Calculated properties

- NiCu₂ (Fm3̄m): vdW-DF2 V/N 14.7 Å³ per atom
- trigonal Se (P3221): PBE (remark: doubtful: it relaxed to a cell whose proportions differ from the given one's by over 8%) V/N 29.6 Å³ per atom [experiment: volume = 27.26 Å³/atom (diffraction)]
- scandium orthoaluminate (R3c): PBEsol V/N 9.8 Å³ per atom [experiment: ScAlO3 (Pnma): volume = 9.30 Å³/atom (283 K, diffraction)]
- Cs2ScAgCl6 (I4/mmm): CHGNet 0.3.0+D3(BJ) (machine-learned potential) V/N 28.5 Å³ per atom
- ScInGaAlS₆ (R3), -1% biaxial strain in the (11-20) plane: PBE V/N 19.9 Å³ per atom
- titanium monosilicide (Cmmm), +3% biaxial strain in the (100) plane: PBE V/N 15.1 Å³ per atom
- KAlNb₂O₆ (P4/mmm): PBE V/N 13.0 Å³ per atom
- CaIn (Pm3̄m): r2SCAN V/N 28.5 Å³ per atom
- Cd₂InSbO₂ (I4/mmm), at 2.5 GPa: WC V/N 18.0 Å³ per atom
- CoPdSn4 (P4/mmm): PBEsol V/N 20.6 Å³ per atom
- α-Sn (Fd-3m): SevenNet-0 (machine-learned potential) V/N 36.7 Å³ per atom [experiment: volume = 34.19 Å³/atom (diffraction)]
- NbSiC2 (P3m1): SevenNet-0 (machine-learned potential) V/N 12.3 Å³ per atom
- tungsten(VI) sulfide (P4/ncc): PBE+D3(BJ) V/N 23.4 Å³ per atom
- Ti2PBr (P-6m2), +2% biaxial strain in the (0001) plane: PBE V/N 17.6 Å³ per atom
- NaSr₂O₆I (Fm3̄m): PBEsol V/N 13.3 Å³ per atom
- In₂GaAlS₆ (Cm): PBEsol V/N 21.8 Å³ per atom
- rock-salt LiBr (Fm-3m): PBE+D3 V/N 20.1 Å³ per atom [experiment: volume = 20.81 Å³/atom (diffraction)]
- wurtzite aluminium nitride: PBEsol V/N 10.5 Å³ per atom [experiment: volume = 10.43 Å³/atom (diffraction)]
- gallium monosulfide (P6₃/mmc): LDA V/N 17.2 Å³ per atom
- Sn2ZrTiO6 (Pmm2): PBEsol V/N 13.5 Å³ per atom
- Zn₄S₃Se (P3m1): PBEsol V/N 20.0 Å³ per atom
- delta-WN (P-6m2), +1.6% uniaxial strain along [1-100]: SevenNet-0 (machine-learned potential) V/N 10.4 Å³ per atom [experiment: unstrained WN (P-6m2): volume = 10.23 Å³/atom (diffraction)]
- VNbO₄ (Pmma), +3% uniaxial strain along [010]: PBE V/N 18.1 Å³ per atom
- Si₃Ge₂Sn (Imm2), -0.5% biaxial strain in the (001) plane: PBE V/N 23.7 Å³ per atom